With rVV10, we obtain for a sheet of Li2PdI6 (P-31m) (1 layer) an ionization potential of 6.15 eV. Calculations on the La2ZnPtO6(11-20) surface (R-3) (5.7 Å slab) with r²SCAN yield an ionization potential of 5.69 eV. With GGA-PBEsol, we obtain for the Ca2FeN2(001) surface (C2/m) (16.9 Å slab) (remark: not the ground state) an ionization potential of 1.72 eV. Calculations on the SrCaSb(100) surface (I4/mmm) (4.8 Å slab) with GGA-PBEsol yield an ionization potential of 2.56 eV. With GGA-PBEsol, we obtain for the (10-10) surface of SrCa2O3 (P-3m1) (12.0 Å film) an ionization potential of 2.90 eV. Calculations on the MgCdO2(010) surface (Pmmn) (4.5 Å slab) with MS0 yield an ionization potential of 5.02 eV. With HSE, we obtain for the BiF3(100) surface (Pnma) (9.8 Å slab) an ionization potential of 8.52 eV. Calculations on the (11-20) surface of CdZn3Te4 (R3m) (10.9 Å film) with HISS yield an ionization potential of 5.97 eV. Calculations on the (100) surface of Al4PAs2Sb (I-42m) (5.7 Å film) with r²SCAN yield an ionization potential of 5.64 eV. Calculations on the La3NTeSe(110) surface (P21/m) (3.8 Å slab) with HSE yield an ionization potential of 2.67 eV. Calculations on the (110) surface of BaCa4Te5 (C2/m) (8.6 Å film) with PBEsol+D3 yield an ionization potential of 4.44 eV. With LAK, we obtain for the HfTeH2(11-20) surface (R3m) (8.9 Å slab) an ionization potential of 4.92 eV. With LDA, we obtain for the (010) surface of CdS (Pmmn) (19.1 Å film) an ionization potential of 6.07 eV. Experimentally, CdS (P63mc) has an ionisation energy of 7.26 eV (photoemission). Calculations on a two-dimensional crystal of Zr3S2Se4 (C2/m) (3-layer) with rVV10 yield an ionization potential of 5.84 eV. With GGA-PBEsol, we obtain for the MgCd2Se2Te(11-20) surface (P3m1) (8.7 Å slab) an ionization potential of 5.66 eV. Calculations on the (001) surface of K2TlBr3 (Immm) (20.9 Å film) with LAK yield an ionization potential of 5.30 eV. With HSE, we obtain for the Cu2ZnCl4(101) surface (I-42m) (4.7 Å slab) an ionization potential of 6.80 eV. Calculations on the Bi2O2Se(100) surface (C2/c) (12.4 Å slab) with BEEF-vdW yield an ionization potential of 4.70 eV. Experiment gives Bi2O2Se (I4/mmm) an ionisation energy of 5.1 eV (n-type, valence band level). With LDA, we obtain for the TlHF2(100) surface (I4/mcm) (14.6 Å slab) an ionization potential of 7.33 eV. Calculations on the (010) surface of AuGaTe3 (P-1) (19.2 Å film) with BLYP yield an ionization potential of 4.31 eV. Calculations on the BaSr3S4(110) surface (P4/mmm) (9.1 Å slab) with r²SCAN yield an ionization potential of 4.51 eV. With r²SCAN, we obtain for the Mg2CdTe3(010) surface (Cc) (6.8 Å slab) an ionization potential of 5.89 eV. Calculations on the YLuO3(0001) surface (R-3) (5.0 Å slab) with r²SCAN yield an ionization potential of 3.26 eV. With r²SCAN, we obtain for the MgLa2VO6(11-20) surface (R-3) (5.5 Å slab) an ionization potential of 3.62 eV. With r2SCAN+D3(BJ)-ATM, we obtain for the Ruddlesden-Popper Ba2ZrO4(100) surface (I4/mmm) (10.4 Å slab) an ionization potential of 3.86 eV. Calculations on the BaOsF6(11-20) surface (R-3m) (11.3 Å slab) with r²SCAN yield an ionization potential of 5.51 eV. With LDA, we obtain for the (010) surface of InAl3Sb4 (Cm) (6.6 Å film) an ionization potential of 4.95 eV. With r²SCAN, we obtain for the (001) surface of BiInS3 (Pnma) (13.0 Å film) an ionization potential of 6.17 eV. With GGA-PBEsol, we obtain for the (100) surface of PbSe2 (I4/mcm) (12.8 Å film) an ionization potential of 4.73 eV. With HSE, we obtain for the CsHgBrI2(100) surface (P21/m) (7.8 Å slab) an ionization potential of 6.52 eV. With GGA-PBEsol, we obtain for the AgZn2AlSe4(100) surface (I-42m) (5.8 Å slab) an ionization potential of 5.65 eV. With r²SCAN, we obtain for the Sr2Zn2GeSn(11-20) surface (P-6m2) (4.5 Å slab) an ionization potential of 3.29 eV.